DFT results

tetragonal MnFe₂Co(110) surface (space group P4mm), slab thickness = 8.0 Å; rev-vdW-DF2; work function Φ: 4.97 eV
monoclinic Ag₂CuSn(010) surface (space group P2₁/m), slab thickness = 9.1 Å; PBE; work function Φ: 4.50 eV
NiAs-type CrSb (space group P63/mmc), (11-20) surface, 8.0 Å film; PBE; work function Φ: 4.56 eV
PtNiAl2 (space group P21), (100) surface, 4.7 Å film; r²SCAN+rVV10; work function Φ: 4.72 eV
orthorhombic HfTa₂ZrNbC₅(010) surface (space group Imm2), slab thickness = 6.8 Å; PBEsol; work function Φ: 3.54 eV
HfTa₂C₃, (001)-cut slab, approximately 10 Å thick, {110} in cubic notation, with tungsten replacing the outermost tantalum; WC; work function Φ: 4.79 eV
cubic Ta(110) surface (space group Im-3m), slab thickness = 9.4 Å; PBE; work function Φ: 4.80 eV [experiment: work function = 4.8 eV (bcc, (110) face)]
CuSnO2 (space group P4mm), sheet, 2 layers; optB86b-vdW; work function Φ: 5.40 eV